DFT results

evGW0@r2SCAN gives ordered ZnSe₀.₅S₀.₂₅Te₀.₂₅ (Cm) a calculated electronic band gap of 2.2 eV.
DFT-HSE06 gives NbMo₃ (Immm) (remark: without LO-TO splitting) a highest-frequency Γ mode without LO–TO splitting of 276 1/cm.
HLE17 gives Be₂Zn₃Se₄Te (R3m) a hole effective mass mh* harmonically averaged over directions of 0.460 m0.
rVV10 gives H6O2ICl (R3m) a cell volume per atom of 14 A^3/atom.
rVV10 gives H₄SnNCl₃ (R3) (P = 3 GPa) a calculated electronic band gap of 1.2 eV.
HSE03 predicts that HfZr2 (P6/mmm) (-1% biaxial strain in the (0001) plane) has a lowest q = 0 optical phonon frequency ν_opt (minus sign if imaginary) of 114.8 1/cm.
WC+SOC gives NbWMo4 (Cmmm) a DOS near EF (about ±0.2 eV) of 0.515 states/eV per atom.
DFT-PBEsol gives Pt₃Rh (Pm3̄m) a cell volume per atom of 15 A^3/atom.
AM05+SOC gives TiNiCuAl (F-43m) a calculated electronic band gap of 0.0 eV.
DFT-HSE06 predicts that lithium peroxide (P6̄2m) has a calculated minimum direct band gap of 5.202 eV. When LiO (P63/mmc) is measured, the optical gap is 3.0 eV (powder, 295 K, UV/Vis diffuse reflectance).
DFT-HSE06 predicts that Mg2SeTe (R-3m) (-0.5% uniaxial strain along [1-100]) has a calculated electronic band gap of 1.1 eV.
DFT-r2SCAN gives MoRu₄Co (R3) ((0001) plane strained biaxially by -0.8%) a cell volume per atom of 13 A^3/atom.